Simulation summary

CuAlTe2 [P21/c] by r2SCAN+rVV10 → theoretical band gap 1.49 eV [observed: CuAlTe2 (I-42d): band gap = 2.18 eV (single crystal, 80 K, absorption edge from transmission and reflection)]
TlGa5(OH)6F12 [P-1] by HSE06 → theoretical band gap 4.05 eV
rock-salt ScP [Fm-3m] by HSE06 → theoretical band gap 0.00 eV [observed: band gap = 1.1 eV (p to d gap)]
ZnAl4Se3 [Pmn21] by HSE06 → theoretical band gap 0.94 eV